DFT results

formula, space group, case, method, remark, result, experiment
Rb2BaThTe4, P2/m, -, r2SCAN+D3(BJ)-ATM+SOC, -, calculated band gap 1.56 eV, -
ordered CdS0.5Te0.5, "R-3m, No. 166", -, DFT (r2SCAN), -, lowest optical phonon at the zone centre (negative if imaginary) 36.64 cm⁻¹, -
rock salt CsBr, "Fm-3m, No. 225", -, G0W0+BSE, -, refractive index at 589 nm with excitons 1.663, CsBr (Pm-3m): refractive index 1.67 (infrared optical material)
MgBeSi2As4, "I-4, No. 82", -, DFT (LDA), -, volume 20.6 Å³/atom, -
Zr4TiV3As4, "C2/m, No. 12", -, DFT (r2SCAN), -, density 7.097 g/cm³; mean distance to the nearest neighbour 2.655 Å; lattice constant a 5.301 Å; lattice constant b 14.41 Å; lattice constant c 5.300 Å; β of the conventional cell 90.35 °, -
GaBAs2, "R3m, No. 160", 2.5 GPa, hybrid DFT (HSE06), -, calculated band gap 0.97 eV, -
ordered Ti0.75Zr0.25, "P-6m2, No. 187", at the lattice parameters of Sc3Zr, r2SCAN-L, -, calculated band gap 0.00 eV, "unstrained Ti0.75Zr0.25 (alloy, α (hcp), P63/mmc): band gap 0 eV (a metal, no gap)"
TiNb3B4, Pmm2, -, GAM, -, density of states within about 0.2 eV of the Fermi level 0.241 states/eV per atom, -
Tl3BiTe4, "I4/mmm, No. 139", -, PET-MAD-S 1.6 (machine-learned potential), -, lowest optical phonon at the zone centre (negative if imaginary) -39.87 cm⁻¹, -
ScZrRhCu, F-43m, at 12 GPa, DFT (r2SCAN), -, density of states within about 0.2 eV of the Fermi level 0.651 states/eV per atom; mean Fermi velocity 4.379 10⁵ m/s, -
Fr2AsOCl4F, "I4mm, No. 107", -, hybrid DFT (HSE06), -, calculated band gap 3.56 eV, -
Au6SnSb, "Fm-3m, No. 225", -, TPSS, -, density of states within about 0.2 eV of the Fermi level 0.334 states/eV per atom, -
Zn3SnSeTe3, P4/mmm, -, hybrid DFT (HSE06), without LO-TO splitting, highest zone-center phonon frequency 168 cm-1, -
Pt2Ge2TeS, "P2_1, No. 4", -, DFT (PBEsol), -, transverse speed of sound in a polycrystal 2.630 km/s; elastic Debye temperature 328.5 K, -
Sc2S, P-3m1, "+3.6% uniaxial strain along [1-100], other dimensions held", DFT (r2SCAN), -, "density of states within about 0.2 eV of the Fermi level 1.043 states/eV per atom; mean Fermi velocity 2.402 10⁵ m/s; energy relative to the unstrained cell 11.84 meV/atom; uniaxial stress, positive in tension 4.819 GPa", -
cubic perovskite SrFeO3, "Pm-3m, No. 221", under biaxial strain of -3% in the (110) plane, DFT (PBEsol), -, net magnetic moment 0.68 μB/atom, "unstrained SrFeO3 (Pm-3m): saturation moment per atom 0.7 μB (in a saturating field, 4 K, pulsed-field magnetization along [111])"
In5P3AsSb, "Cm, No. 8", -, hybrid DFT (HSE06), -, calculated smallest direct gap 0.593 eV, -
BaSrSn2Te4, "P2/m, No. 10", -, DFT (PBEsol), -, volume 35.3 Å³/atom, -
InGa2Al3As6, "Pmm2, No. 25", -, DD-PBE0, -, calculated band gap 1.36 eV, -
Heusler Co2MnGa, Fm-3m, "+2% biaxial strain in the (111) plane, other dimensions held", hybrid DFT (HSE06), -, calculated band gap 0.00 eV, "unstrained Co2MnGa (Fm-3m): band gap 0 eV (a metal, no gap)"
TaRh, "P2_1/m, No. 11", -, DFT (LDA), -, density of states within about 0.2 eV of the Fermi level 0.670 states/eV per atom; mean Fermi velocity 4.712 10⁵ m/s, -
MgCuZnCdSe4, "I-4, No. 82", 6 GPa, PET-OMAD-S (machine-learned potential), -, volume 21.9 Å³/atom, -
AuIrO2, "P6_3/mmc, No. 194", -, DFT (PBEsol), -, formation energy -0.30 eV/atom, -
W3MoS3Se5, "P3m1, No. 156", 3 GPa, r2SCAN+D3(BJ), -, lattice constant a 3.220 Å; lattice constant c 24.74 Å; density 8.513 g/cm³; mean distance to the nearest neighbour 2.457 Å; shortest distance from W to its first shell of neighbours 2.404 Å; longest distance from W to its first shell of neighbours 2.515 Å, -
K4ZnBiSb, "R3m, No. 160", -, DFT (PBEsol), doubtful, mean electronic relative permittivity 5.749; long-wavelength refractive index (mean over directions) 2.398, -
K3SeO4H, "P-43m, No. 215", -, r2SCAN+D4, without LO-TO splitting, highest zone-center phonon frequency 856 cm-1, -
HgIn2Se4, P-42m, -, DFT (PBEsol), -, calculated smallest direct gap 0.615 eV, HgIn2Se4 (I-4): band gap 1.45 eV
Ge2Sn2TeSSe2, "Cm, No. 8", -, vdW-DF-cx, -, formation energy -0.39 eV/atom, -
AgAlSe2, P42/m, -, PET-OMAD-S (machine-learned potential), -, volume 27.9 Å³/atom, AgAlSe2 (I-42d): volume 23.83 Å³/atom (diffraction)
Zr5NbN6, "P-6m2, No. 187", -, SevenNet-l3i5 (machine-learned potential), -, lowest optical phonon at the zone centre (negative if imaginary) 76.45 cm⁻¹, -
CaAl2As2, "R-3m, No. 166", -, PET-OMAD-S (machine-learned potential), -, volume 22.9 Å³/atom, -
TaNbAs2O10, "Amm2, No. 38", -, DFT (PBEsol), -, static dielectric constant 14.2, -